Simulation summary

ordered Mg0.5Zn0.5Se (space group #156) was studied in PBE, where its E_f equals -0.96 eV per atom.

Measurements on InSb (F-43m) find a formation enthalpy of -34.1 kJ/mol (298 K, tin solution calorimetry). zinc blende InSb (space group #216) was studied in PBEsol, where its E_f equals -0.07 eV per atom.

Within r2SCAN, Co6TaTi (space group #123) (remark: doubtful: it includes the strain energy of another functional's geometry) is found to have an E_f of -0.07 eV per atom.

O6RuSnSr2 (space group #123) was studied in PBEsol (remark: doubtful: it includes the strain energy of another functional's geometry), where its E_f equals -2.03 eV per atom.

Within PBEsol, BSiSnTi6 (space group #174) is found to have an E_f of -0.58 eV per atom.

Within rev-vdW-DF2, PbSnCO (space group P3m1) is found to have an E_f of 0.01 eV per atom.

Within PBE+U, Cs4F12HgNi3 (space group #65) is found to have an E_f of -2.48 eV per atom.

Experiment gives O3SiZn (phase not stated) a formation enthalpy of -1260 kJ/mol (298 K). O3SiZn ilmenite was studied in MACE-MPA-0 (machine-learned potential), where its E_f equals -2.27 eV per atom.